First-principles data

According to r2SCAN, N₃NbSr₂ [C2/c] (+2% (001) biaxial strain) has an energy relative to the unstrained cell of 5.922 meV/atom and a mean in-plane stress, positive in tension of 2.740 GPa.

According to HSE06, AlB₄Mn₂W [Pmmm] has a computed band gap of 0.00 eV.

At the r2SCAN level, chalcopyrite CuAlS2 [I-42d] (+2% biaxial strain in the (110) plane) shows an onset of strong absorption (10 per μm) of 3.288 eV, a reflectance at 589 nm of 21.06 %, a refractive index at 589 nm of 2.696, an extinction coefficient at 589 nm of 0.005, a refractive index at 193 nm of 2.865 and an extinction coefficient at 193 nm of 1.047. Experiment gives unstrained CuAlS2 (chalcopyrite, I-42d) a refractive index of 2.4.

At the SevenNet-0 (machine-learned potential) level, Al₂As₃Ga₂N [P3m1] shows a volume of 20.4 Å³/atom.

At the rVV10 level, TiCr2S6 [C2/m] shows a volume of 18.2 Å³/atom.

According to CAM-B3LYP, CO₂ [P4₂/mnm] (pressure: 2 GPa) has a computed band gap of 11.53 eV.

At the LDA level, ClNSr₂ [R-3m] shows an electron effective mass of 0.54 m_e.

At the HSE06+D3 level, At₂Ca [P-3m1] shows a lattice constant a of 4.588 Å, a lattice constant c of 7.379 Å, a density of 5.678 g/cm³, a mean distance to the nearest neighbour of 3.234 Å, a shortest distance from At to its first shell of neighbours of 3.234 Å and a longest distance from At to its first shell of neighbours of 3.234 Å.

According to HSE06, ZrScTi2V2Ru2 [P-4m2] has a volume of 16.5 Å³/atom.

According to HSE06, NdSBr [P4/nmm] has a magnetic moment of 1.00 μB/atom.

According to HSE06, HgS₄Zn₃ [P3m1] (+2% (0001) biaxial strain) has an electron effective mass of 0.17 m_e.

At the PBEsol level, Cd₂PbSeTe₂ [P3m1] shows a computed band gap of 0.39 eV.

At the r2SCAN level, Hf3Si4C7 [R3m] (remark: doubtful) shows a hole mass (harmonic mean over directions) of 2.430 m_e.

According to r2SCAN, CaIrRh₃Sr [R3m] (+1% (11-20) biaxial strain) has a volume of 18.6 Å³/atom.

According to HSE06, CaLaSn₄ [F-43m] (remark: without LO-TO splitting) has a highest zone-center phonon of 143 cm-1.

At the r²SCAN+D3(BJ) level, 1T-Se₂Ti (-0.75% strain applied along the [1-100] axis) shows a volume of 21.7 Å³/atom. Experiment gives unstrained Se2Ti (P-3m1) a volume of 21.80 Å³/atom (diffraction).

According to r2SCAN, NbO₈Ti₂V [P2/m] (+1.5% (001) biaxial strain) has a volume of 10.9 Å³/atom.

At the r²SCAN+SOC level, C₂Hf₃Mo₂N₃ [R3m] shows a computed band gap of 0.00 eV.

At the PBEsol+DMFT level, Cr₃Ta₅ [P4/mmm] (constrained to the Ta₅Mo₃ lattice) shows a largest lasting moment of a d shell in the paramagnet of 0.433 μB, a largest instantaneous moment of a d shell of 1.960 μB and a mass enhancement of the quasiparticles of 1.250.

At the r²SCAN+rVV10 level, hexachlorobenzene (C₆Cl₆) shows a volume of 17.8 Å³/atom.

At the PBEsol+DMFT level, AlMoPt [Cmmm] shows a computed band gap of 0.00 eV.

At the SevenNet-l3i5 (machine-learned potential) level, Ti3Ru4 [I4/mmm] shows a formation energy of -0.33 eV/atom.

At the r2SCAN level, AgScS2O8 [C2/m] shows a formation energy of -1.91 eV/atom.

According to LDA, CaCoNiSi₂ [P4₂/mmc] has a density of states within about 0.2 eV of the Fermi level of 0.717 states/eV per atom.